DFT (PBEsol) run on Sc2HfSe4 (Cmmm, #65) finished: energy of formation = -1.60 eV/atom
r2SCAN meta-GGA run on PtCu2Au7AlO2 (P3m1) finished: energy of formation = -0.69 eV/atom
DFT-LDA run on Pd3In (Pmma, #51) finished: energy of formation = -0.47 eV/atom; vs experiment: Pd3In (I4/mmm): formation enthalpy -212.6 kJ/mol (powder, 320 K, liquid-tin solution calorimetry)
r2SCAN+rVV10 run on rock-salt LaSb finished: energy of formation = -1.52 eV/atom; vs experiment: formation enthalpy -261.1 kJ/mol, or -1.353 eV/atom (300 K, direct-reaction isoperibol calorimetry)
r2SCAN meta-GGA run on NaLa5Ti5O18 (R3, #146) finished: energy of formation = -3.53 eV/atom
r2SCAN+rVV10 run on RbNaZnTe2 (Cccm, #66) finished: energy of formation = -0.95 eV/atom
r2SCAN meta-GGA run on RuSbAs (Pmn21) finished: energy of formation = -0.35 eV/atom
r2SCAN meta-GGA run on Mg3In (I4/mmm, #139) finished: energy of formation = -0.11 eV/atom
r2SCAN meta-GGA run on IrBe2Si (Pmmn) finished: energy of formation = -0.36 eV/atom
r2SCAN meta-GGA run on FeN4 (P-1, #2) finished: energy of formation = 0.51 eV/atom
r2SCAN meta-GGA run on KIn2P2 (P2/m, #10) finished: energy of formation = -0.38 eV/atom
r2SCAN+rVV10 run on NaCuS (Pnma) finished: energy of formation = -0.74 eV/atom
r2SCAN meta-GGA run on Tl2BaS2 (P-3m1) finished: energy of formation = -1.22 eV/atom
r2SCAN+rVV10 run on Li2CuBr2Cl (P3m1, #156) finished: energy of formation = -1.37 eV/atom
DFT (PBEsol) run on Ir2TaAl (I4/mmm, #139) finished: energy of formation = -0.74 eV/atom
r2SCAN meta-GGA run on Cu4TiTe4 (I-42m, #121) finished: energy of formation = -0.35 eV/atom
r2SCAN+rVV10 run on Cs3Sc3Hf2S10 (Cm) finished: energy of formation = -2.02 eV/atom
DFT (PBEsol) run on ThNi4Zn (P-6m2, #187) finished: energy of formation = -0.40 eV/atom
r2SCAN meta-GGA run on Al3Ge (P63/mmc, #194) finished: energy of formation = 0.17 eV/atom
r2SCAN meta-GGA run on RuCu2AlSi (I4mm) finished: energy of formation = -0.39 eV/atom
r2SCAN+D4 run on Ti3Te2 (I4/mmm, #139) finished: energy of formation = -0.64 eV/atom
DFT (PBEsol) run on Sr2(CO3)(SeO3) (Pm, #6) finished: energy of formation = -2.15 eV/atom
r2SCAN meta-GGA run on K2LaNb5O15 (P4/mbm, #127) finished: energy of formation = -3.00 eV/atom
rev-vdW-DF2 run on AgAlP2S6 (C2, #5) finished: energy of formation = -0.47 eV/atom